First-principles data

ordered Hg0.5Cd0.5S (P4/mmm) (on the lattice of HgZnS2) was studied in DFT (PBEsol), where its DOS within ~0.2 eV of E_F equals 0.245 states/eV per atom and its mean magnitude of the group velocity on the Fermi surface equals 6.102 10⁵ m/s.
Within r2SCAN meta-GGA, K2CO3 (P21/c) is found to have a density of 2.466 g/cm^3, a mean nearest-neighbour distance of 1.769 Å, an a of 5.635 Å, a unit-cell parameter b of 9.781 Å, a c-axis length of 6.845 Å and an interaxial angle β in the conventional cell of 99.38 °. In the lab, it shows a density of 2.43 g/cm³ (298 K) and a = 5.64, b = 9.8, c = 6.88 Å (photographic X-ray diffraction, on the paper's own axes).
Within HSE06@PBE, ZnMg2O3 (Pmmm) (at 3 GPa) is found to have a theoretical electronic band gap of 4.43 eV.
Within GFN1-xTB (tight binding), wurtzite InN (P63mc) is found to have a single-crystal elastic constant C44 of 22.85 GPa, a Poisson's ratio from the Hill-averaged bulk and shear moduli of 0.335, an estimated Vickers hardness (empirical correlation) of 4.311 GPa, a longitudinal wave velocity of the polycrystalline aggregate of 4.325 km s⁻¹, a v_t (polycrystal) of 2.156 km s⁻¹ and a Debye temperature Θ_D from the average sound velocity of 277.9 K. Experimentally, InN (P63mc) has a Vickers hardness of 11.2 GPa and a Debye temperature of 660 K (wurtzite, calorimetric, calorimetry). Experimentally, InN (P63mc) has a C44 of 55 GPa (film, grazing-incidence inelastic x-ray scattering).
Within SevenNet-l3i5 (machine-learned potential), Nb4HfN5 (Immm) (at 4 GPa) is found to have a V/N of 11.0 Å³/atom.
2H-SiC (P63mc) (+2.4% biaxial strain in the (10-10) plane) was studied in RPBE (remark: without LO-TO splitting), where its highest-frequency Γ mode without LO–TO splitting equals 760 cm⁻¹. In the lab, unstrained SiC (3-layer polytype, F-43m) shows a highest zone-centre phonon of 795 cm⁻¹ (Raman).
Within DFT (PBE), InZn2Sc3O8 (Cm) (+0.5% biaxial strain in the (010) plane) is found to have an average electron effective mass of 0.33 m0.
ordered Cd0.75Zn0.25S0.75Se0.25 (P3m1) was studied in DFT (PBE), where its theoretical lowest direct band-gap energy E_dir equals 0.675 eV.
Within DFT (PBEsol), θ-TaN (P-6m2) (+1.5% biaxial strain in the (0001) plane, other dimensions held) is found to have a mean nearest-neighbour distance of 2.237 Å, a shortest N nearest-neighbour distance of 2.237 Å and a longest N–neighbour distance in the first coordination sphere of 2.237 Å.
Within DFT (PBEsol), Ag (Fm-3m) is found to have a V/N of 16.7 Å³/atom. Experimentally, Ag (Fm-3m) has a volume of 16.87 Å³/atom (diffraction).
Within MACE-MPA-0 (machine-learned potential), Cu3Fe5 (I4/mmm) (remark: without LO-TO splitting) is found to have a highest-frequency Γ mode without LO–TO splitting of 264 cm⁻¹.
Ni4Pt (R-3m) (+2% biaxial strain in the (0001) plane) was studied in DFT (PBE), where its lattice strain perpendicular to the (0001) planes equals -1.349 %.
TaScPb2O6 (P4/mmm) was studied in DFT-LDA, where its density equals 9.397 g/cm^3, its mean nearest-neighbour distance equals 2.123 Å, its a equals 4.009 Å, its c-axis length equals 8.094 Å and its average of the 6 shortest interatomic distances from the Sc site equals 2.035 Å.
Within DFT (PBE), NiK4As2 (Cmcm) is found to have an a of 5.682 Å, a unit-cell parameter b of 10.05 Å and a c-axis length of 16.08 Å.
A freestanding sheet of ordered Zn0.5Hg0.5Br2 was studied in SCAN, where its average electron effective mass equals 0.45 m0.
Within r2SCAN meta-GGA, AlCu (P4/mmm) (-2% biaxial strain in the (110) plane) is found to have a lowest ω_opt(Γ) (< 0 if imaginary) of 246.4 cm⁻¹.